Computed values

Task: estimate the optB88-vdW result for GaTi$_2$ in P6$_3$/mmc.
Answer: atomic volume 16 Å3/atom
Experimentally, it has a volume of 16.15 Å³/atom (diffraction).

Q: What does revTPSS give for orthorhombic Cr$_7$C$_3$?
A: The ΔH$_f$ is -0.2 eV per atom.
Experiment gives it a formation enthalpy of -149.2 kJ/mol, or -0.1546 eV/atom (298 K, adiabatic oxygen combustion calorimetry).

Q: What does r2SCANh give for tetragonal scheelite BiVO4 in I41/a?
A: The calculated minimum direct energy gap is 3.25 eV.

Q: What does PBEsol give for B2 ZrCo in Pm-3m?
A: The spin contribution to the Zr magnetic moment is 0.02 Bohr magnetons and the spin contribution to the Co magnetic moment is 0.30 Bohr magnetons.